Relaxed structures from a DFT study of Co on Ga's site in Ga2O3 (R-3c)

They can include metastable forms and reference structures, such as a clean host or a free molecule. Learned potentials proposed many of the starting structures, and made any amorphous part.

A periodic cell (CoGa31O48), relaxed in r2SCAN:
80
Lattice="-4.9855 -8.6352 0 -9.971 0 0 -4.9855 -2.8784 -8.9624" pbc="T T T"
Ga -14.954 -8.636 -8.678
Ga -9.964 -8.661 -8.649
Ga -12.486 -4.309 -8.649
Ga -7.456 -4.302 -8.649
O -13.965 -10.08 -7.852
O -16.698 -8.767 -7.853
O -14.199 -7.057 -7.853
O -9.011 -10.118 -7.82
O -11.708 -8.76 -7.847
O -9.216 -7.073 -7.84
O -11.486 -5.752 -7.842
O -6.498 -5.762 -7.848
O -14.222 -4.406 -7.819
O -9.205 -4.445 -7.841
O -11.701 -2.748 -7.846
O -6.671 -2.749 -7.82
Ga -12.463 -7.198 -7.019
Ga -7.474 -7.197 -7.019
Ga -9.968 -2.877 -7.019
Co -4.983 -2.88 -6.878
Ga -17.466 -10.083 -6.446
Ga -12.446 -10.089 -6.446
Ga -9.968 -5.759 -6.433
Ga -14.952 -5.737 -6.446
O -15.722 -10.206 -5.611
O -10.703 -10.22 -5.622
O -13.213 -8.52 -5.61
O -8.227 -8.508 -5.606
O -15.927 -7.187 -5.609
O -10.946 -7.2 -5.603
O -13.22 -5.895 -5.606
O -8.23 -5.885 -5.604
O -10.729 -4.193 -5.604
O -5.738 -4.163 -5.622
O -13.467 -2.892 -5.621
O -8.461 -2.875 -5.605
Ga -14.954 -8.637 -4.787
Ga -9.955 -8.633 -4.782
Ga -12.463 -4.334 -4.78
Ga -7.488 -4.309 -4.78
Ga -12.46 -7.207 -4.19
Ga -7.468 -7.192 -4.19
Ga -9.977 -2.874 -4.19
Ga -4.983 -2.879 -4.167
O -11.472 -8.65 -3.379
O -6.495 -8.633 -3.364
O -14.194 -7.326 -3.363
O -9.205 -7.324 -3.362
O -11.709 -5.634 -3.361
O -6.714 -5.614 -3.378
O -8.993 -4.312 -3.362
O -4.006 -4.326 -3.366
O -11.719 -3.009 -3.378
O -6.723 -3.003 -3.364
O -9.215 -1.31 -3.363
O -4.22 -1.31 -3.365
Ga -9.968 -5.758 -2.54
Ga -4.985 -5.762 -2.529
Ga -7.478 -1.437 -2.529
Ga -2.486 -1.441 -2.53
Ga -14.954 -8.636 -1.945
Ga -9.964 -8.639 -1.944
Ga -12.465 -4.323 -1.943
Ga -7.478 -4.314 -1.943
O -13.214 -8.77 -1.13
O -8.225 -8.766 -1.113
O -10.726 -7.072 -1.128
O -5.74 -7.066 -1.13
O -13.443 -5.767 -1.11
O -8.455 -5.758 -1.126
O -5.741 -4.45 -1.123
O -10.725 -4.449 -1.128
O -3.246 -2.754 -1.124
O -8.239 -2.745 -1.112
O -10.954 -1.442 -1.13
O -5.963 -1.44 -1.122
Ga -12.462 -7.21 -0.297
Ga -7.465 -7.194 -0.298
Ga -9.98 -2.872 -0.298
Ga -4.983 -2.881 -0.297

A periodic cell (CoGa31O48, atomic moments summing to 2 μB), relaxed in r2SCAN:
80
Lattice="-4.9855 -8.6352 0 -9.971 0 0 -4.9855 -2.8784 -8.9624" pbc="T T T"
Ga -9.976 -8.654 -8.656
Ga -14.964 -8.628 -8.672
Ga -12.467 -4.307 -8.661
Ga -7.483 -4.311 -8.659
O -14.2 -7.044 -7.852
O -6.771 -2.739 -7.858
O -13.995 -10.063 -7.849
O -9.005 -10.114 -7.827
O -16.704 -8.771 -7.845
O -11.713 -8.758 -7.847
O -9.217 -7.076 -7.84
O -11.488 -5.753 -7.843
O -6.496 -5.757 -7.849
O -9.223 -4.45 -7.842
O -14.204 -4.399 -7.823
O -11.704 -2.748 -7.839
Ga -12.462 -7.195 -7.017
Ga -7.474 -7.199 -7.019
Ga -9.968 -2.876 -7.015
Co -4.994 -2.879 -6.959
Ga -12.458 -10.084 -6.455
Ga -17.457 -10.098 -6.417
Ga -9.966 -5.757 -6.431
Ga -14.949 -5.747 -6.44
O -15.708 -10.208 -5.599
O -10.702 -10.215 -5.641
O -13.213 -8.515 -5.61
O -8.227 -8.509 -5.609
O -15.926 -7.191 -5.608
O -10.946 -7.198 -5.605
O -13.215 -5.889 -5.603
O -8.224 -5.884 -5.608
O -10.715 -4.195 -5.594
O -5.731 -4.165 -5.637
O -8.455 -2.874 -5.603
O -13.398 -2.879 -5.532
Ga -14.951 -8.637 -4.783
Ga -9.956 -8.633 -4.786
Ga -12.445 -4.331 -4.761
Ga -7.48 -4.308 -4.782
Ga -12.46 -7.205 -4.19
Ga -7.469 -7.194 -4.191
Ga -9.971 -2.875 -4.181
Ga -4.954 -2.883 -4.181
O -11.474 -8.65 -3.384
O -6.494 -8.635 -3.366
O -14.194 -7.327 -3.362
O -9.207 -7.32 -3.37
O -11.706 -5.637 -3.356
O -6.712 -5.617 -3.381
O -8.984 -4.313 -3.358
O -4.004 -4.333 -3.35
O -6.707 -3.005 -3.375
O -9.209 -1.309 -3.36
O -4.226 -1.305 -3.365
O -11.692 -3.015 -3.336
Ga -9.965 -5.759 -2.539
Ga -4.986 -5.765 -2.527
Ga -7.473 -1.442 -2.536
Ga -2.488 -1.441 -2.534
Ga -9.971 -8.639 -1.954
Ga -14.954 -8.636 -1.945
Ga -12.468 -4.326 -1.937
Ga -7.477 -4.316 -1.947
O -13.212 -8.767 -1.129
O -8.24 -8.77 -1.135
O -10.727 -7.074 -1.13
O -5.745 -7.068 -1.127
O -13.446 -5.77 -1.103
O -8.457 -5.758 -1.126
O -10.728 -4.457 -1.119
O -5.745 -4.45 -1.123
O -3.251 -2.756 -1.118
O -8.241 -2.745 -1.114
O -10.952 -1.436 -1.121
O -5.967 -1.443 -1.126
Ga -12.455 -7.21 -0.294
Ga -7.484 -7.206 -0.301
Ga -9.986 -2.876 -0.308
Ga -4.989 -2.883 -0.297

A periodic cell (CoGa31O48, charge +2, atomic moments summing to 1.9 μB), relaxed in r2SCAN with forces of up to 0.23 eV/Å left:
80
Lattice="-4.9855 -8.6352 0 -9.971 0 0 -4.9855 -2.8784 -8.9624" pbc="T T T"
Ga -14.956 -8.636 -8.674
Ga -9.993 -8.634 -8.676
Ga -12.45 -4.293 -8.668
Ga -7.459 -4.343 -8.684
O -13.938 -10.088 -7.858
O -16.722 -8.786 -7.861
O -14.201 -7.033 -7.86
O -9.104 -10.178 -7.78
O -11.719 -8.786 -7.847
O -9.225 -7.081 -7.847
O -6.479 -5.763 -7.843
O -11.485 -5.742 -7.846
O -9.189 -4.447 -7.848
O -14.217 -4.307 -7.763
O -6.576 -2.796 -7.767
O -11.71 -2.723 -7.842
Ga -12.457 -7.185 -7.023
Ga -7.489 -7.201 -7.022
Ga -9.957 -2.887 -7.022
Co -4.989 -2.871 -6.888
Ga -17.413 -10.076 -6.426
Ga -12.481 -10.044 -6.421
Ga -14.973 -5.79 -6.432
Ga -9.966 -5.759 -6.428
O -15.693 -10.209 -5.61
O -10.712 -10.247 -5.623
O -13.226 -8.49 -5.609
O -8.235 -8.529 -5.626
O -15.944 -7.21 -5.609
O -10.952 -7.204 -5.61
O -13.233 -5.875 -5.627
O -8.222 -5.886 -5.61
O -10.728 -4.187 -5.612
O -5.701 -4.156 -5.625
O -13.49 -2.874 -5.629
O -8.434 -2.877 -5.629
Ga -14.955 -8.637 -4.766
Ga -9.945 -8.618 -4.776
Ga -12.453 -4.348 -4.775
Ga -7.501 -4.308 -4.771
Ga -12.461 -7.21 -4.187
Ga -7.466 -7.192 -4.189
Ga -9.98 -2.874 -4.19
Ga -4.986 -2.875 -4.098
O -11.467 -8.656 -3.391
O -6.495 -8.634 -3.356
O -14.198 -7.325 -3.355
O -9.197 -7.329 -3.364
O -11.719 -5.64 -3.362
O -6.711 -5.606 -3.389
O -8.994 -4.303 -3.363
O -4.005 -4.332 -3.369
O -11.728 -3.013 -3.392
O -6.732 -2.999 -3.362
O -9.213 -1.311 -3.359
O -4.211 -1.304 -3.364
Ga -9.97 -5.758 -2.559
Ga -4.993 -5.766 -2.536
Ga -7.481 -1.426 -2.534
Ga -2.474 -1.448 -2.538
Ga -14.954 -8.639 -1.945
Ga -9.944 -8.646 -1.949
Ga -12.479 -4.338 -1.947
Ga -7.485 -4.289 -1.947
O -13.221 -8.753 -1.105
O -8.199 -8.769 -1.089
O -10.691 -7.077 -1.135
O -5.757 -7.082 -1.101
O -13.46 -5.789 -1.087
O -8.47 -5.721 -1.134
O -10.746 -4.475 -1.132
O -5.747 -4.451 -1.132
O -3.246 -2.76 -1.133
O -8.249 -2.718 -1.084
O -10.935 -1.45 -1.111
O -5.961 -1.433 -1.127
Ga -12.407 -7.203 -0.344
Ga -7.509 -7.148 -0.346
Ga -10 -2.921 -0.336
Ga -4.984 -2.881 -0.302

A periodic cell (CoGa31O48, charge +2, atomic moments summing to 3.8 μB), relaxed in r2SCAN with forces of up to 0.14 eV/Å left:
80
Lattice="-4.9855 -8.6352 0 -9.971 0 0 -4.9855 -2.8784 -8.9624" pbc="T T T"
Ga -14.958 -8.636 -8.666
Ga -10.018 -8.615 -8.708
Ga -12.434 -4.3 -8.692
Ga -7.479 -4.347 -8.688
O -16.733 -8.801 -7.851
O -14.201 -7.03 -7.862
O -11.487 -5.742 -7.851
O -9.145 -10.206 -7.775
O -13.964 -10.076 -7.85
O -11.718 -8.775 -7.839
O -9.228 -7.089 -7.848
O -6.47 -5.762 -7.848
O -9.205 -4.452 -7.849
O -14.198 -4.323 -7.776
O -6.676 -2.773 -7.813
O -11.728 -2.726 -7.833
Ga -12.456 -7.18 -7.018
Ga -7.49 -7.206 -7.026
Ga -9.959 -2.887 -7.018
Co -5.011 -2.89 -6.969
Ga -17.397 -10.093 -6.376
Ga -12.482 -10.04 -6.419
Ga -14.962 -5.804 -6.428
Ga -9.967 -5.755 -6.426
O -5.703 -4.151 -5.666
O -15.672 -10.21 -5.595
O -10.726 -10.23 -5.598
O -13.225 -8.484 -5.606
O -8.243 -8.531 -5.635
O -15.943 -7.216 -5.612
O -10.953 -7.195 -5.608
O -13.229 -5.87 -5.62
O -8.217 -5.887 -5.618
O -10.719 -4.184 -5.603
O -8.432 -2.875 -5.624
O -13.431 -2.856 -5.548
Ga -14.948 -8.634 -4.758
Ga -9.956 -8.618 -4.778
Ga -12.448 -4.332 -4.765
Ga -7.496 -4.308 -4.776
Ga -12.461 -7.201 -4.185
Ga -7.468 -7.194 -4.193
Ga -9.971 -2.875 -4.177
Ga -4.957 -2.862 -4.134
O -11.473 -8.645 -3.377
O -6.493 -8.636 -3.359
O -14.196 -7.323 -3.351
O -9.198 -7.325 -3.373
O -11.715 -5.637 -3.355
O -6.707 -5.608 -3.403
O -8.986 -4.306 -3.36
O -4.007 -4.331 -3.358
O -11.701 -3.016 -3.351
O -6.714 -3.009 -3.375
O -9.206 -1.307 -3.35
O -4.214 -1.293 -3.354
Ga -9.963 -5.76 -2.555
Ga -4.994 -5.763 -2.546
Ga -7.47 -1.436 -2.547
Ga -2.475 -1.447 -2.539
Ga -9.943 -8.649 -1.956
Ga -7.483 -4.298 -1.954
Ga -14.954 -8.634 -1.943
Ga -12.48 -4.338 -1.946
O -8.208 -8.773 -1.102
O -13.221 -8.742 -1.094
O -10.68 -7.081 -1.134
O -5.761 -7.075 -1.108
O -13.46 -5.795 -1.078
O -8.462 -5.731 -1.132
O -10.749 -4.489 -1.123
O -5.747 -4.445 -1.139
O -3.246 -2.763 -1.125
O -8.248 -2.723 -1.099
O -10.93 -1.442 -1.097
O -5.965 -1.436 -1.132
Ga -9.999 -2.932 -0.354
Ga -12.385 -7.2 -0.349
Ga -7.511 -7.168 -0.325
Ga -4.986 -2.879 -0.304

A periodic cell (CoGa31O48, charge +4), relaxed in r2SCAN with forces of up to 0.31 eV/Å left:
80
Lattice="-4.9855 -8.6352 0 -9.971 0 0 -4.9855 -2.8784 -8.9624" pbc="T T T"
Ga -14.936 -8.608 -8.671
Ga -10.021 -8.598 -8.666
Ga -12.32 -4.264 -8.734
Ga -7.453 -4.316 -8.687
O -11.632 -2.656 -7.955
O -13.955 -10.06 -7.861
O -16.72 -8.721 -7.927
O -9.206 -7.058 -7.858
O -9.176 -4.448 -7.856
O -11.745 -8.74 -7.835
O -14.216 -6.957 -7.842
O -11.473 -5.725 -7.846
O -6.395 -5.672 -7.811
O -9.193 -10.106 -7.709
O -6.651 -2.74 -7.736
O -13.814 -4.037 -7.266
Ga -12.476 -7.156 -7.012
Ga -7.472 -7.156 -7.044
Ga -9.94 -2.891 -7.046
Co -5.119 -2.741 -6.822
Ga -17.341 -10.018 -6.599
Ga -12.541 -10.009 -6.419
Ga -9.967 -5.777 -6.435
Ga -14.995 -5.796 -6.321
O -13.372 -3.233 -6.102
O -8.247 -8.601 -5.683
O -15.726 -10.226 -5.633
O -10.785 -10.23 -5.557
O -13.27 -8.489 -5.593
O -15.982 -7.236 -5.599
O -10.962 -7.208 -5.608
O -13.249 -5.928 -5.567
O -8.226 -5.915 -5.614
O -10.74 -4.205 -5.628
O -5.736 -4.104 -5.58
O -8.464 -2.882 -5.632
Ga -14.988 -8.662 -4.75
Ga -9.948 -8.621 -4.794
Ga -7.544 -4.33 -4.764
Ga -12.403 -4.461 -4.705
Ga -12.486 -7.258 -4.18
Ga -7.463 -7.197 -4.175
Ga -9.998 -2.891 -4.204
Ga -5.121 -2.911 -3.968
O -11.474 -8.676 -3.376
O -6.512 -8.652 -3.352
O -9.196 -7.365 -3.391
O -6.723 -5.611 -3.378
O -9.021 -4.317 -3.362
O -4.017 -4.325 -3.402
O -11.753 -3.035 -3.427
O -4.203 -1.366 -3.434
O -9.252 -1.326 -3.356
O -14.221 -7.344 -3.328
O -11.737 -5.686 -3.332
O -6.835 -3.007 -3.319
Ga -9.965 -5.784 -2.575
Ga -5.008 -5.774 -2.533
Ga -2.482 -1.466 -2.55
Ga -7.53 -1.409 -2.534
Ga -9.93 -8.651 -1.967
Ga -14.978 -8.631 -1.935
Ga -12.494 -4.344 -1.942
Ga -7.501 -4.278 -1.914
O -10.654 -7.07 -1.176
O -10.764 -4.495 -1.152
O -5.929 -1.456 -1.169
O -8.191 -8.767 -1.106
O -13.233 -8.746 -1.079
O -5.764 -7.082 -1.065
O -13.485 -5.78 -1.097
O -8.479 -5.704 -1.126
O -5.742 -4.436 -1.144
O -3.218 -2.757 -1.137
O -10.913 -1.44 -1.07
O -8.264 -2.681 -1.028
Ga -12.367 -7.164 -0.453
Ga -10.03 -2.978 -0.397
Ga -7.526 -7.132 -0.335
Ga -4.947 -2.884 -0.301

A periodic cell (CoGa31O48, charge +4, atomic moments summing to 3.7 μB), relaxed in r2SCAN with forces of up to 0.20 eV/Å left:
80
Lattice="-4.9855 -8.6352 0 -9.971 0 0 -4.9855 -2.8784 -8.9624" pbc="T T T"
Ga -14.954 -8.634 -8.662
Ga -10.008 -8.624 -8.696
Ga -7.47 -4.361 -8.694
Ga -12.432 -4.296 -8.687
O -13.926 -10.09 -7.862
O -16.725 -8.791 -7.861
O -14.205 -7.021 -7.861
O -9.126 -10.191 -7.755
O -11.72 -8.792 -7.844
O -9.226 -7.086 -7.848
O -6.462 -5.756 -7.844
O -11.485 -5.738 -7.846
O -9.19 -4.451 -7.849
O -6.536 -2.815 -7.752
O -11.721 -2.722 -7.841
O -14.222 -4.277 -7.741
Ga -12.459 -7.179 -7.027
Ga -7.489 -7.2 -7.027
Ga -9.952 -2.887 -7.035
Co -4.979 -2.882 -6.885
Ga -17.389 -10.076 -6.417
Ga -12.488 -10.021 -6.413
Ga -14.978 -5.808 -6.414
Ga -9.971 -5.761 -6.425
O -10.72 -10.257 -5.62
O -15.675 -10.215 -5.61
O -13.23 -8.478 -5.605
O -8.245 -8.54 -5.637
O -15.956 -7.224 -5.606
O -10.958 -7.206 -5.611
O -13.235 -5.866 -5.634
O -8.223 -5.894 -5.615
O -10.727 -4.18 -5.61
O -5.696 -4.162 -5.622
O -13.492 -2.857 -5.629
O -8.422 -2.878 -5.645
Ga -14.954 -8.636 -4.757
Ga -9.952 -8.617 -4.779
Ga -12.458 -4.343 -4.776
Ga -7.499 -4.315 -4.776
Ga -12.458 -7.207 -4.184
Ga -7.467 -7.19 -4.184
Ga -9.979 -2.874 -4.183
Ga -4.988 -2.88 -4.093
O -11.468 -8.657 -3.386
O -6.496 -8.636 -3.353
O -14.197 -7.325 -3.352
O -9.198 -7.331 -3.369
O -11.719 -5.637 -3.362
O -6.71 -5.607 -3.389
O -8.99 -4.298 -3.37
O -3.999 -4.33 -3.366
O -11.728 -3.008 -3.394
O -6.736 -3.002 -3.366
O -9.213 -1.308 -3.353
O -4.214 -1.303 -3.363
Ga -9.967 -5.753 -2.566
Ga -4.992 -5.764 -2.543
Ga -7.481 -1.429 -2.537
Ga -2.478 -1.445 -2.541
Ga -9.94 -8.652 -1.947
Ga -14.957 -8.637 -1.942
Ga -12.489 -4.344 -1.944
Ga -7.483 -4.284 -1.949
O -8.191 -8.771 -1.082
O -13.229 -8.74 -1.085
O -10.673 -7.078 -1.135
O -5.761 -7.09 -1.089
O -13.468 -5.795 -1.084
O -8.477 -5.708 -1.14
O -10.758 -4.49 -1.138
O -5.747 -4.449 -1.137
O -3.246 -2.762 -1.131
O -8.253 -2.711 -1.083
O -10.927 -1.447 -1.091
O -5.964 -1.434 -1.131
Ga -12.385 -7.189 -0.363
Ga -7.522 -7.13 -0.366
Ga -10.004 -2.949 -0.361
Ga -4.989 -2.88 -0.306

A periodic cell (CoGa31O48, charge -2, atomic moments summing to 2.1 μB), relaxed in r2SCAN with forces of up to 0.15 eV/Å left:
80
Lattice="-4.9855 -8.6352 0 -9.971 0 0 -4.9855 -2.8784 -8.9624" pbc="T T T"
Ga -14.953 -8.637 -8.668
Ga -9.96 -8.64 -8.657
Ga -12.468 -4.322 -8.655
Ga -7.476 -4.311 -8.655
O -8.915 -10.001 -7.887
O -14.168 -4.548 -7.881
O -6.818 -2.727 -7.872
O -13.998 -10.065 -7.84
O -11.699 -8.753 -7.844
O -16.666 -8.747 -7.84
O -14.195 -7.096 -7.839
O -9.205 -7.056 -7.84
O -11.476 -5.771 -7.843
O -6.507 -5.763 -7.846
O -9.225 -4.444 -7.84
O -11.698 -2.756 -7.846
Co -4.981 -2.881 -7.074
Ga -12.47 -7.204 -7.012
Ga -7.464 -7.203 -7.011
Ga -9.971 -2.867 -7.012
Ga -17.49 -10.096 -6.44
Ga -12.423 -10.1 -6.438
Ga -9.969 -5.758 -6.432
Ga -14.951 -5.713 -6.439
O -15.723 -10.204 -5.602
O -13.213 -8.52 -5.601
O -8.23 -8.502 -5.596
O -15.926 -7.188 -5.599
O -10.949 -7.186 -5.593
O -13.213 -5.896 -5.598
O -8.24 -5.895 -5.596
O -10.718 -4.195 -5.598
O -13.398 -2.884 -5.557
O -8.463 -2.878 -5.594
O -10.75 -10.155 -5.545
O -5.771 -4.241 -5.543
Ga -14.953 -8.637 -4.791
Ga -9.97 -8.627 -4.769
Ga -12.457 -4.32 -4.774
Ga -7.484 -4.326 -4.77
Ga -4.988 -2.879 -4.278
Ga -12.466 -7.198 -4.187
Ga -7.47 -7.201 -4.187
Ga -9.97 -2.873 -4.189
O -6.494 -8.639 -3.363
O -14.199 -7.324 -3.362
O -9.214 -7.32 -3.364
O -11.702 -5.625 -3.365
O -8.993 -4.322 -3.367
O -4.005 -4.308 -3.362
O -6.711 -3.012 -3.358
O -9.211 -1.308 -3.361
O -4.236 -1.316 -3.358
O -11.493 -8.621 -3.335
O -6.729 -5.645 -3.334
O -11.688 -3.003 -3.339
Ga -9.969 -5.757 -2.532
Ga -4.974 -5.748 -2.537
Ga -7.472 -1.453 -2.535
Ga -2.503 -1.437 -2.537
Ga -9.983 -8.641 -1.95
Ga -12.458 -4.303 -1.954
Ga -7.465 -4.331 -1.951
Ga -14.954 -8.637 -1.937
O -13.214 -8.773 -1.125
O -8.25 -8.766 -1.146
O -10.734 -7.067 -1.124
O -5.736 -7.065 -1.125
O -8.454 -5.767 -1.122
O -13.429 -5.741 -1.148
O -5.733 -4.451 -1.115
O -10.718 -4.444 -1.127
O -8.225 -2.772 -1.148
O -3.25 -2.749 -1.115
O -10.954 -1.442 -1.123
O -5.965 -1.445 -1.112
Ga -12.472 -7.186 -0.292
Ga -7.478 -7.213 -0.289
Ga -9.954 -2.877 -0.29
Ga -4.982 -2.881 -0.295

A periodic cell (CoGa31O48, charge -1, atomic moments summing to 3 μB), relaxed in r2SCAN:
80
Lattice="-4.9855 -8.6352 0 -9.971 0 0 -4.9855 -2.8784 -8.9624" pbc="T T T"
Ga -14.954 -8.636 -8.667
Ga -9.962 -8.637 -8.658
Ga -12.466 -4.323 -8.657
Ga -7.479 -4.313 -8.657
O -8.93 -10.011 -7.873
O -14.171 -4.531 -7.872
O -6.804 -2.732 -7.871
O -13.993 -10.066 -7.84
O -16.671 -8.751 -7.839
O -11.702 -8.756 -7.845
O -14.196 -7.089 -7.839
O -9.205 -7.057 -7.841
O -11.476 -5.769 -7.842
O -6.504 -5.76 -7.845
O -9.224 -4.444 -7.841
O -11.701 -2.754 -7.845
Co -4.984 -2.88 -7.071
Ga -12.468 -7.203 -7.013
Ga -7.466 -7.201 -7.013
Ga -9.971 -2.869 -7.013
Ga -17.481 -10.092 -6.436
Ga -12.433 -10.097 -6.435
Ga -9.968 -5.759 -6.431
Ga -14.952 -5.722 -6.436
O -15.722 -10.205 -5.601
O -10.743 -10.169 -5.562
O -13.214 -8.519 -5.6
O -8.23 -8.503 -5.596
O -15.928 -7.189 -5.6
O -10.949 -7.19 -5.597
O -13.214 -5.896 -5.597
O -8.237 -5.893 -5.598
O -10.721 -4.195 -5.598
O -5.763 -4.225 -5.561
O -13.403 -2.884 -5.563
O -8.465 -2.88 -5.596
Ga -14.954 -8.637 -4.789
Ga -9.972 -8.633 -4.775
Ga -12.459 -4.319 -4.775
Ga -7.478 -4.323 -4.775
Ga -4.983 -2.879 -4.252
Ga -12.464 -7.198 -4.188
Ga -7.473 -7.199 -4.188
Ga -9.969 -2.876 -4.188
O -6.494 -8.637 -3.363
O -14.198 -7.325 -3.362
O -9.214 -7.321 -3.364
O -11.702 -5.627 -3.364
O -8.99 -4.322 -3.365
O -4.003 -4.311 -3.359
O -6.712 -3.011 -3.359
O -9.212 -1.309 -3.362
O -4.232 -1.313 -3.358
O -11.489 -8.625 -3.343
O -6.726 -5.64 -3.342
O -11.691 -3.005 -3.343
Ga -9.968 -5.758 -2.532
Ga -4.977 -5.752 -2.536
Ga -7.473 -1.449 -2.535
Ga -2.498 -1.437 -2.535
Ga -9.978 -8.639 -1.95
Ga -12.459 -4.308 -1.951
Ga -7.468 -4.328 -1.951
Ga -14.954 -8.637 -1.942
O -13.215 -8.771 -1.125
O -8.246 -8.765 -1.141
O -10.732 -7.068 -1.124
O -5.738 -7.067 -1.125
O -8.455 -5.766 -1.123
O -13.433 -5.745 -1.141
O -5.735 -4.45 -1.117
O -10.719 -4.445 -1.124
O -8.227 -2.767 -1.142
O -3.249 -2.748 -1.117
O -10.953 -1.441 -1.123
O -5.965 -1.444 -1.115
Ga -12.47 -7.189 -0.289
Ga -7.478 -7.21 -0.288
Ga -9.957 -2.877 -0.288
Ga -4.983 -2.88 -0.295

A periodic cell (CoGa31O48, charge +1, atomic moments summing to 1 μB), relaxed in r2SCAN with forces of up to 0.36 eV/Å left:
80
Lattice="-4.9855 -8.6352 0 -9.971 0 0 -4.9855 -2.8784 -8.9624" pbc="T T T"
Ga -9.978 -8.657 -8.654
Ga -14.955 -8.638 -8.677
Ga -12.479 -4.299 -8.661
Ga -7.453 -4.317 -8.667
O -13.948 -10.087 -7.859
O -16.712 -8.779 -7.857
O -14.201 -7.042 -7.859
O -9.058 -10.158 -7.792
O -11.717 -8.773 -7.847
O -9.22 -7.079 -7.843
O -6.486 -5.76 -7.847
O -11.488 -5.743 -7.846
O -14.23 -4.355 -7.79
O -9.191 -4.445 -7.844
O -6.615 -2.763 -7.797
O -11.705 -2.74 -7.843
Ga -12.46 -7.19 -7.022
Ga -7.48 -7.199 -7.022
Ga -9.962 -2.883 -7.021
Co -4.996 -2.881 -6.862
Ga -17.438 -10.081 -6.439
Ga -12.468 -10.069 -6.434
Ga -14.955 -5.762 -6.439
Ga -9.967 -5.758 -6.433
O -15.709 -10.207 -5.612
O -10.714 -10.231 -5.622
O -13.219 -8.506 -5.611
O -8.229 -8.52 -5.617
O -15.934 -7.194 -5.611
O -10.947 -7.202 -5.608
O -13.222 -5.889 -5.612
O -8.225 -5.884 -5.608
O -10.729 -4.19 -5.608
O -5.722 -4.156 -5.627
O -13.478 -2.886 -5.626
O -8.452 -2.875 -5.613
Ga -14.954 -8.636 -4.779
Ga -9.949 -8.623 -4.78
Ga -12.456 -4.347 -4.775
Ga -7.499 -4.305 -4.774
Ga -12.459 -7.21 -4.188
Ga -7.465 -7.192 -4.191
Ga -9.978 -2.873 -4.189
Ga -4.987 -2.875 -4.126
O -11.466 -8.653 -3.389
O -6.494 -8.634 -3.362
O -14.195 -7.325 -3.361
O -9.2 -7.326 -3.362
O -11.713 -5.638 -3.357
O -6.712 -5.607 -3.388
O -8.994 -4.308 -3.36
O -4.007 -4.328 -3.368
O -11.725 -3.012 -3.387
O -6.728 -2.999 -3.364
O -9.216 -1.308 -3.362
O -4.214 -1.306 -3.367
Ga -9.969 -5.759 -2.546
Ga -4.989 -5.766 -2.531
Ga -7.48 -1.427 -2.531
Ga -2.478 -1.445 -2.534
Ga -14.953 -8.636 -1.944
Ga -9.955 -8.641 -1.945
Ga -12.472 -4.332 -1.943
Ga -7.48 -4.304 -1.944
O -13.215 -8.762 -1.126
O -8.212 -8.767 -1.101
O -10.715 -7.075 -1.128
O -5.746 -7.069 -1.122
O -13.453 -5.777 -1.095
O -8.461 -5.743 -1.13
O -10.735 -4.46 -1.129
O -5.742 -4.452 -1.125
O -3.245 -2.757 -1.128
O -8.242 -2.733 -1.101
O -10.946 -1.446 -1.126
O -5.962 -1.437 -1.124
Ga -12.446 -7.213 -0.315
Ga -7.479 -7.172 -0.326
Ga -9.987 -2.892 -0.321
Ga -4.983 -2.88 -0.299

A periodic cell (CoGa31O48, charge +1, atomic moments summing to 2.9 μB), relaxed in r2SCAN with forces of up to 0.11 eV/Å left:
80
Lattice="-4.9855 -8.6352 0 -9.971 0 0 -4.9855 -2.8784 -8.9624" pbc="T T T"
Ga -14.966 -8.639 -8.671
Ga -9.986 -8.648 -8.662
Ga -12.455 -4.299 -8.679
Ga -7.481 -4.336 -8.686
O -13.969 -10.074 -7.853
O -14.201 -7.036 -7.859
O -6.482 -5.759 -7.851
O -9.043 -10.154 -7.817
O -16.715 -8.782 -7.847
O -11.719 -8.77 -7.842
O -9.221 -7.079 -7.842
O -11.488 -5.744 -7.848
O -9.206 -4.448 -7.846
O -14.201 -4.344 -7.778
O -6.693 -2.762 -7.836
O -11.707 -2.742 -7.837
Ga -12.457 -7.183 -7.02
Ga -7.48 -7.201 -7.02
Ga -9.964 -2.882 -7.018
Co -5.032 -2.89 -6.956
Ga -17.438 -10.096 -6.41
Ga -12.478 -10.05 -6.434
Ga -14.952 -5.78 -6.434
Ga -9.963 -5.754 -6.429
O -15.696 -10.209 -5.602
O -10.706 -10.223 -5.633
O -13.222 -8.495 -5.609
O -8.229 -8.516 -5.615
O -15.933 -7.201 -5.609
O -10.947 -7.197 -5.609
O -13.218 -5.881 -5.612
O -8.218 -5.881 -5.611
O -10.716 -4.189 -5.598
O -5.713 -4.163 -5.646
O -8.437 -2.872 -5.618
O -13.427 -2.865 -5.54
Ga -14.954 -8.637 -4.771
Ga -9.95 -8.619 -4.782
Ga -12.449 -4.331 -4.766
Ga -7.489 -4.306 -4.772
Ga -12.462 -7.201 -4.187
Ga -7.468 -7.193 -4.19
Ga -9.974 -2.874 -4.183
Ga -4.956 -2.873 -4.149
O -11.469 -8.65 -3.392
O -6.493 -8.636 -3.361
O -14.196 -7.325 -3.357
O -9.201 -7.32 -3.366
O -11.711 -5.636 -3.358
O -6.711 -5.611 -3.388
O -8.986 -4.307 -3.358
O -4.008 -4.334 -3.353
O -6.712 -3.003 -3.374
O -9.209 -1.31 -3.361
O -4.221 -1.297 -3.36
O -11.701 -3.015 -3.347
Ga -9.967 -5.759 -2.546
Ga -4.991 -5.766 -2.529
Ga -7.473 -1.432 -2.542
Ga -2.482 -1.444 -2.54
Ga -9.959 -8.641 -1.951
Ga -14.953 -8.637 -1.945
Ga -12.477 -4.336 -1.943
Ga -7.48 -4.305 -1.947
O -13.212 -8.766 -1.128
O -8.22 -8.769 -1.113
O -10.715 -7.079 -1.128
O -5.753 -7.075 -1.116
O -13.456 -5.78 -1.092
O -8.464 -5.742 -1.129
O -10.742 -4.475 -1.123
O -5.75 -4.453 -1.124
O -3.251 -2.76 -1.126
O -8.248 -2.735 -1.1
O -10.938 -1.444 -1.109
O -5.963 -1.442 -1.131
Ga -12.443 -7.214 -0.309
Ga -7.497 -7.177 -0.32
Ga -9.996 -2.914 -0.333
Ga -4.99 -2.886 -0.3
